DFT results

CuGdO₂ [P6₃/mmc, no. 194], Eu on the Gd site (Eu_{Gd}), 1 in 8 by HSE06 → theoretical ε(lowest unoccupied) − ε(highest occupied) 2.153 eV, total magnetic moment per cell 55 μB, maximum atom-resolved spin moment 6.838 μB
BiIn₅Mg₂(100) surface [Pbam, no. 55], 6.8 Å film by HSE06 → theoretical VBM–CBM gap 0.00 eV
ordered Sn₀.₅Ge₀.₂₅Si₀.₂₅ [P6̄m2, no. 187], In on the Si site (In_{Si}), 1 in 8 by WC (remark: doubtful: it includes the strain energy of another functional's geometry) → substitution energy 0.38 eV
LiC₂HO₂ [P1̄, no. 2] by PBEsol → V/N 9.7 A^3/atom [measured: volume = 9.79 Å³/atom (120 K, diffraction)]
NiCu₄Co₃ [Pm, no. 6] by EAM (force field) → incompressibility 142 GPa
Sn₃Pd₆Sr₃AsP₂ [Fmm2, no. 42] by SOGGA (remark: doubtful: it includes the strain energy of another functional's geometry) → E_f -0.78 eV/atom
chalcopyrite cadmium germanium diarsenide by WC (remark: doubtful: it includes the strain energy of another functional's geometry) → E_f -0.05 eV/atom [measured: formation enthalpy = -64.8 kJ/mol]
ordered LaIn₀.₇₅Ga₀.₂₅O₃ [P1̄, no. 2] by B3PW91 → theoretical VBM–CBM gap 4.78 eV
MgCd2Zn2Se5 [R3m] by MACE-MPA-0 (machine-learned potential) (remark: without LO-TO splitting) → highest phonon wavenumber at q = 0 (without LO–TO splitting) 296 cm^-1
Cs2CuAuCl6 [I4/mmm], (100) surface, 3.6 Å film by PBEsol → surface formation energy 0.16 J m⁻²
Mg5Ni [P-62m], Co substituting for Ni, 1 in 6 by HSE12 (remark: doubtful) → total magnetic moment per cell 2.034 μB
ordered ZnGa₁.₅Al₀.₅O₄ [R3̄m, no. 166], neutral Zn vacancy (V_{Zn}), 28-atom cell by r²SCAN → total magnetic moment per cell 2 μB, maximum atom-resolved spin moment 0.516 μB